Simulation summary

1. tetragonal AuLi₂AsO₄ [P4̄2m, #111]: SevenNet-l3i5 (machine-learned potential) V/N 13.1 Å³ per atom
2. TaSnS2Se2 [P3m1], -2.4% biaxial strain in the (0001) plane: PBE+D3(BJ) V/N 21.1 Å³ per atom
3. moncheite (PtTe₂): r2SCAN+rVV10 V/N 25.1 Å³ per atom [experimental value: volume = 24.43 Å³/atom (diffraction)]
4. tetragonal HfCr₂N₃ [I4/mmm, #139]: DFT (PBE) V/N 10.2 Å³ per atom
5. tetragonal TiCo₂Al [P4/mmm, #123]: EAM (force field) V/N 13.9 Å³ per atom
6. orthorhombic Ba₂TiSnO₆ [Pmm2, #25], ε_biax = -1.2% in the (100) plane: rigid-ion Morse (force field) (remark: doubtful) V/N 13.3 Å³ per atom
7. ZrWS4 [P-6m2]: GFN1-xTB (tight binding) (remark: doubtful: it relaxed to a cell whose proportions differ from the given one's by over 8%) V/N 19.0 Å³ per atom
8. SiSn [P63mc], at 8 GPa: CHGNet 0.3.0 (machine-learned potential) V/N 25.1 Å³ per atom